DFT results

compound & symmetry & system & experiment & theory & remark & result \\
\hline
alpha-N & Pa-3 & at 2 GPa & N2 (Pa-3): optical gap = 8.5 eV (film, 6 K, VUV absorption) & r2SCAN+D3(BJ) & doubtful: the pseudopotential, basis or grid may have caused an error & calculated direct gap E$_{g}$,dir 7.343 eV \\
InNTi$_{2}$ MAX phase & - & +1.6% biaxial strain in the (10-10) plane, other dimensions held & - & r2SCAN & - & N(E) within ~0.2 eV of E$_{F}$ 0.557 states/eV per atom; E(ε) − E(0) 7.676 meV atom⁻¹; avg. in-plane stress (+ = tension) 5.417 GPa \\
t-hafnium oxide & - & - & - & AK13 & - & electron effective mass m* 0.92 m₀ \\
rhombohedral Ag$_{2}$Br$_{6}$W & R$\bar{3}$ & +0.75% biaxial strain in the (0001) plane & - & r2SCAN+rVV10 & - & strain perpendicular to the (0001) plane -0.566 % \\
orthorhombic Fe$_{3}$GaN & Cmcm & - & - & PBEsol+DMFT & - & largest screened d-shell local moment in the paramagnetic phase 1.604 Bohr magnetons; largest instantaneous d-shell moment m$_{inst}$ 2.237 Bohr magnetons; ratio of the quasiparticle effective mass to the band mass 2.831 \\
orthorhombic GaN$_{3}$Sc$_{2}$ & Cmcm & Cmcm order with 67% unlike pairs & - & HSE06 & - & calculated VBM–CBM gap 2.49 eV \\
tetragonal CFeGaSc$_{2}$ & P4/mmm & - & - & PET-OMat-S (machine-learned potential) & - & isotropic shear modulus μ (Hill approximation) 75.21 GPa; Young's modulus (Voigt–Reuss–Hill average) 187.4 GPa; C11 251.8 GPa; C12 21.75 GPa; C13 53.88 GPa; C33 372.9 GPa \\
triclinic C$_{5}$H$_{9}$F$_{4}$Hg$_{2}$NO$_{2}$ & P1 & - & - & r2SCAN+rVV10 & - & electron effective mass m* 1.36 m₀ \\
trigonal AgAu$_{2}$InPd & P3m1 & - & - & PET-OMat-S (machine-learned potential) & - & bulk elastic modulus 96 GPa \\
hexagonal Ge$_{2}$Hf$_{3}$Nb$_{3}$Si & P$\bar{6}$2m & - & - & rSCAN & - & reflectance R at λ = 589 nm 59.35 %; index of refraction n for 589 nm light 4.084; absorption index k at 589 nm 3.787; index of refraction n for 193 nm light 1.656; absorption index k at 193 nm 1.952 \\
CaMoO4 & P4/nbm & - & - & PBEsol & doubtful: two programs disagree under PBEsol & absorption index k at 193 nm 0.878 \\
tetragonal Co$_{8}$Hf & I4/mmm & spins ferromagnetic & - & r2SCAN & - & N(E) within ~0.4 eV of E$_{F}$ 0.792 states/eV per atom; spin polarization around the Fermi energy -70.37 %; highest spin magnetic moment among all atomic sites 1.808 Bohr magnetons \\